DFT results

Task: estimate the HSE06@PBE result for vacancy-ordered double perovskite Cl6PtRb2.
Answer: calculated energy gap 3.21 eV

Q: What does DFT (PBEsol) give for TaInN2 in P3m1 (remark: doubtful: the cell is unstable against strain in DFT)?
A: The C11 is 174.9 GPa, the C12 is 68.38 GPa, the C13 is 6.06 GPa, the C33 is 21.68 GPa and the C44 is -6.04 GPa.

As measured, IK (Fm-3m) has a bulk modulus of 11.51 GPa (NaCl structure, ultrasonic).
Q: What does DFT-LDA give for rocksalt IK?
A: The K0 is 16 GPa.

Q: What does DFT (PBEsol) give for GeLiO4P in #82 (remark: without LO-TO splitting)?
A: The maximum zone-center phonon frequency (no LO-TO splitting) is 959 1/cm.

Task: estimate the PBEsol on HSE06 bands+SOC result for B1 CaSe (+1% uniaxial strain along [001]).
Answer: directionally averaged electron mobility at 300 K 71.44 cm2/V·s, electron mobility along the stress direction at 300 K 73.35 cm2/V·s, electron mobility μe at 300 K averaged over directions normal to the stress axis 70.49 cm2/V·s, μh (300 K, directional average) 42.75 cm2/V·s, μh along the stress axis at 300 K 40.51 cm2/V·s and mean transverse hole mobility μh (⊥ loading axis, T = 300 K) 43.87 cm2/V·s

Q: What does DFT (PBEsol) give for NaYSe2 in R-3m?
A: The K0 is 41 GPa.

Task: estimate the PET-MAD-S 1.6 (machine-learned potential) result for HfSiW in #156.
Answer: softest optical mode frequency at q = 0 (negative if unstable) 110.3 1/cm

Task: estimate the r2SCAN meta-GGA result for AlB2-type B2Sc (at 3 GPa) (remark: without LO-TO splitting).
Answer: maximum zone-center phonon frequency (no LO-TO splitting) 774 1/cm

In experiments on CdS (P63mc), the band gap is 2.42 eV (bulk).
Task: estimate the DFT (PBEsol) result for hexagonal CdS.
Answer: calculated minimum vertical band gap 1.086 eV

Task: estimate the GW (G0W0@PBE) result for half-Heusler TiNiGe in F-43m (at 3 GPa).
Answer: calculated minimum vertical band gap 2.074 eV

Task: estimate the DFT (PBEsol) result for HfN3Zr2 in #164.
Answer: heat of formation -1.92 eV/atom

Task: estimate the DFT (PBEsol) result for Cs3RbF4 in Pm-3m.
Answer: transverse acoustic velocity vT in polycrystalline form 1.592 km/s and Debye temperature derived from elastic moduli 180.1 K

Q: What does DFT (PBEsol) give for OsAl2 in I4/mmm?
A: The K0 is 202 GPa.

Q: What does PET-OMAD-S (machine-learned potential) give for Al2CaGe2 in #164?
A: The heat of formation is -0.41 eV/atom.

Q: What does DFT-LDA give for wurtzite BP (at 6 GPa)?
A: The softest optical mode frequency at q = 0 (negative if unstable) is 210.8 1/cm.

Q: What does DFT (PBEsol) give for alpha-GeTe (+0.75% biaxial strain in the (0001) plane)?
A: The calculated minimum vertical band gap is 0.453 eV.

Q: What does DFT (PBEsol) give for AgHgS in #63?
A: The softest optical mode frequency at q = 0 (negative if unstable) is -45.43 1/cm.

Q: What does DFT (PBEsol) give for B6P in #166 (remark: without LO-TO splitting)?
A: The maximum zone-center phonon frequency (no LO-TO splitting) is 1059 1/cm.

Experimentally, unstrained Mg2Si (Fm-3m) has a band gap of 0.77 eV (extrapolated to 0 K).
Task: estimate the HSE06 hybrid DFT result for antifluorite Mg2Si (+3% uniaxial strain along [001], other dimensions held).
Answer: calculated energy gap 0.53 eV

Task: estimate the DFT (PBEsol) result for ordered Ga0.5Al0.5Sb in #115 (+1.2% biaxial strain in the (001) plane).
Answer: calculated energy gap 0.31 eV

When unstrained Si2Ti (Fddd) is measured, the volume is 14.14 Å³/atom (diffraction).
Task: estimate the MACE-MPA-0 (machine-learned potential) result for C54 Si2Ti (-1.5% uniaxial strain along [010]).
Answer: average volume per atom 13.8 Å3/atom

Task: estimate the DFT (PBEsol) result for BeS2SeZn2 in #156.
Answer: Debye temperature derived from elastic moduli 369.8 K

Experimentally, YVO4 (I41/amd) has a bulk modulus of 138 GPa.
Q: What does DFT (PBEsol) give for YVO4 in I41/amd?
A: The K0 is 138 GPa.

Q: What does DFT (PBEsol) give for Os in P63/mmc?
A: The c-axis resistivity scaling figure of merit (ρ0λ) is 4.325 10⁻¹⁶ Ω m².